Computed values

When Fe2Co3Pt3 (P-4m2) is calculated with DFT-PBE, the ρ is 13.83 g/cm3, the average distance from each atom to its closest neighbor is 2.606 angstrom, the unit cell dimension a is 3.743 angstrom, the c is 7.492 angstrom and the average Pt-site bond length (12 nearest neighbors) is 2.660 angstrom.
Experiment gives YN (Fm-3m) a density of 5.9 g/cm³ (cubic, theoretical (fully dense) density) and a = 4.88 Å (X-ray diffraction). We ran DFT-PBEsol on rocksalt yttrium nitride and found that its ρ is 5.973 g/cm3, its average distance from each atom to its closest neighbor is 2.428 angstrom, its unit cell dimension a is 4.855 angstrom and its average Y-site bond length (6 nearest neighbors) is 2.428 angstrom.
We ran rev-vdW-DF2 on trigonal Pb₂Mo₃C₃Sn₂ (#156) and found that its ρ is 8.386 g/cm3, its average distance from each atom to its closest neighbor is 2.328 angstrom, its unit cell dimension a is 3.396 angstrom, its c is 19.34 angstrom and its mean first-shell distance at the Pb site is 3.007 angstrom.
When rhombohedral PbC (#166) is calculated with DFT (LDA), the ρ is 8.988 g/cm3, the average distance from each atom to its closest neighbor is 1.878 angstrom, the unit cell dimension a is 3.536 angstrom, the c is 22.44 angstrom and the average Pb-site bond length (3 nearest neighbors) is 2.454 angstrom.
We ran DFT-PBE on Hg5STe4 (I4/mmm) and found that its ρ is 9.204 g/cm3, its average distance from each atom to its closest neighbor is 2.894 angstrom, its unit cell dimension a is 4.278 angstrom, its c is 30.47 angstrom and its average Hg-site bond length (6 nearest neighbors) is 3.034 angstrom.
When rhombohedral In₄C₂Ge (#160) is calculated with rev-vdW-DF2, the ρ is 6.351 g/cm3, the average distance from each atom to its closest neighbor is 2.435 angstrom, the unit cell dimension a is 3.575 angstrom, the c is 39.39 angstrom and the mean first-shell distance at the In site is 2.369 angstrom.
We ran rev-vdW-DF2 on trigonal SnMoSSe₃ (#156) and found that its ρ is 6.035 g/cm3, its average distance from each atom to its closest neighbor is 2.636 angstrom, its unit cell dimension a is 3.403 angstrom, its c is 13.26 angstrom and its average Sn-site bond length (6 nearest neighbors) is 2.776 angstrom.
We ran DFT-PBEsol on trigonal CoNiSbI (#156) and found that its ρ is 8.624 g/cm3, its average distance from each atom to its closest neighbor is 2.562 angstrom, its unit cell dimension a is 3.916 angstrom, its c is 5.310 angstrom and its average Co-site bond length (8 nearest neighbors) is 2.609 angstrom.
We ran DFT-PBE on orthorhombic Li₃PS₂Se₂ (#42) and found that its ρ is 2.605 g/cm3, its average distance from each atom to its closest neighbor is 2.270 angstrom, its unit cell dimension a is 8.995 angstrom, its b-axis lattice constant is 9.187 angstrom, its c is 8.449 angstrom and its mean first-shell distance at the Li site is 3.161 angstrom.
When orthorhombic Ti₂NbN₃ (#65) is calculated with DFT-PBEsol, the ρ is 6.552 g/cm3, the average distance from each atom to its closest neighbor is 2.108 angstrom, the unit cell dimension a is 4.277 angstrom, the b-axis lattice constant is 12.80 angstrom and the c is 4.272 angstrom.
When monoclinic Pt₃Se₂Te₄ (#12) (C2/m-ordered, unlike-pair fraction 50%) is calculated with r²SCAN+D3(BJ), the ρ is 9.695 g/cm3, the average distance from each atom to its closest neighbor is 2.602 angstrom, the unit cell dimension a is 12.52 angstrom, the b-axis lattice constant is 3.942 angstrom, the c is 8.763 angstrom and the angle β between the conventional lattice vectors a and c is 96.62 °.
We ran DFT-PBE on tetragonal CdHg₄S₅ (#119) and found that its ρ is 6.651 g/cm3, its average distance from each atom to its closest neighbor is 2.590 angstrom, its unit cell dimension a is 4.239 angstrom, its c is 29.87 angstrom and its average S-site bond length (4 nearest neighbors) is 2.593 angstrom.
We ran DFT-r2SCAN on cubic MgAl (#227) and found that its ρ is 2.272 g/cm3, its average distance from each atom to its closest neighbor is 2.899 angstrom, its unit cell dimension a is 6.694 angstrom and its average Mg-site bond length (8 nearest neighbors) is 2.899 angstrom.
When Ge3HfO8 (Immm) is calculated with DFT-PBEsol, the ρ is 7.094 g/cm3, the average distance from each atom to its closest neighbor is 1.911 angstrom, the unit cell dimension a is 5.964 angstrom, the b-axis lattice constant is 6.345 angstrom, the c is 6.487 angstrom and the average Hf-site bond length (6 nearest neighbors) is 2.037 angstrom.
When monoclinic MgPbCl₂Br₂ (#8) is calculated with PBE+D3(BJ), the ρ is 4.484 g/cm3, the average distance from each atom to its closest neighbor is 2.646 angstrom, the unit cell dimension a is 12.31 angstrom, the b-axis lattice constant is 3.956 angstrom, the c is 7.230 angstrom and the angle β between the conventional lattice vectors a and c is 103.6 °.
We ran DFT-PBE on hexagonal Zr₄HgGeC₂ (#187) and found that its ρ is 7.917 g/cm3, its average distance from each atom to its closest neighbor is 2.482 angstrom, its unit cell dimension a is 3.342 angstrom, its c is 14.36 angstrom and its average Hg-site bond length (12 nearest neighbors) is 3.244 angstrom.
When AlN (Fm-3m) is measured, a = 4.045 Å (rock-salt (B1), X-ray powder diffraction). When AlN (2H, P63mc) is measured, the density is 3.26 g/cm³. When cubic AlN (aluminum nitride) (#225) is calculated with DFT-PBEsol, the ρ is 4.118 g/cm3, the average distance from each atom to its closest neighbor is 2.022 angstrom, the unit cell dimension a is 4.044 angstrom and the average Al-site bond length (6 nearest neighbors) is 2.022 angstrom.
When trigonal TaSn₂S₆ (#164) is calculated with PBE+D3(BJ), the ρ is 5.340 g/cm3, the average distance from each atom to its closest neighbor is 2.537 angstrom, the unit cell dimension a is 3.554 angstrom, the c is 17.36 angstrom and the average Ta-site bond length (6 nearest neighbors) is 2.510 angstrom.
We ran DFT-PBE on orthorhombic LiLaSnP₂ (#47) and found that its ρ is 5.087 g/cm3, its average distance from each atom to its closest neighbor is 2.696 angstrom, its unit cell dimension a is 4.082 angstrom, its b-axis lattice constant is 4.110 angstrom, its c is 6.353 angstrom and its average Sn-site bond length (8 nearest neighbors) is 2.891 angstrom.
When WRu (P-6m2) is calculated with DFT-PBEsol, the ρ is 16.28 g/cm3, the average distance from each atom to its closest neighbor is 2.724 angstrom, the unit cell dimension a is 2.754 angstrom, the c is 4.423 angstrom and the average W-site bond length (12 nearest neighbors) is 2.739 angstrom.
In the lab, TaS2 (P-3m1) shows a density of 7.1 g/cm³ (1s, pycnometry) and a = 3.346, c = 5.859 Å (1T). We ran PBE+D3(BJ) on 1T-tantalum disulfide and found that its ρ is 7.342 g/cm3, its average distance from each atom to its closest neighbor is 2.466 angstrom, its unit cell dimension a is 3.327 angstrom, its c is 5.783 angstrom and its smallest separation between any tantalum atom and another atom is 2.466 angstrom.
Experimentally, unstrained BaF2 (fluorite, Fm-3m) has a density of 4.886 g/cm³ (298 K, X-ray density). We ran DFT-PBE on fluorite-type barium fluoride (-1% (110) biaxial strain) and found that its ρ is 4.749 g/cm3, its average distance from each atom to its closest neighbor is 2.700 angstrom, its d_min(F–first shell) is 2.700 angstrom, its longest F–X distance (X = first-shell neighbor) is 2.721 angstrom and its out-of-plane strain ε_⊥ for the (110) orientation is 0.896 %.
When BaTiO3 (P4mm) is measured, the density is 6.02 g/cm³ (tetragonal, calculated from crystal structure) and a = 3.994, c = 4.038 Å (tetragonal, phase stable 263-397 K). We ran DFT-PBEsol on tetragonal barium titanate (#99) and found that its ρ is 6.072 g/cm3, its average distance from each atom to its closest neighbor is 2.086 angstrom, its unit cell dimension a is 3.963 angstrom and its c is 4.062 angstrom.
We ran DFT-PBEsol on monoclinic HfWTa₂Si₄ (#6) and found that its ρ is 11.40 g/cm3, its average distance from each atom to its closest neighbor is 2.537 angstrom, its unit cell dimension a is 4.941 angstrom, its b-axis lattice constant is 3.962 angstrom, its c is 6.224 angstrom and its angle β between the conventional lattice vectors a and c is 91.44 °.